DFT results

## ZrPt2Se6 in C2/m, -1.2% biaxial strain in the (001) plane
evGW0@PBEsol results
theoretical min. direct gap: 1.196 eV

## WO3 in Pbcn
DFT-PBEsol results
mean atomic volume: 13.7 Å3/atom
experiment: WO3 (P21/c): volume = 13.22 Å³/atom (diffraction)

## Sr3ZrTi2O9 in Cmmm, under 6 GPa pressure
hybrid DFT (HSE06) results
theoretical min. direct gap: 4.049 eV

## ZrNi4S4 in I-42m
DFT-PBEsol results
min. optical phonon freq. at Γ (imag. as negative): 75.31 cm⁻¹